Simulation summary

DFT (LDA) gives rock-salt TiN (+3.6% equibiaxial strain in (001)) a cell volume per atom of 9.6 Å³/atom. Measurements on unstrained TiN (Fm-3m) find a volume of 9.49 Å³/atom (diffraction).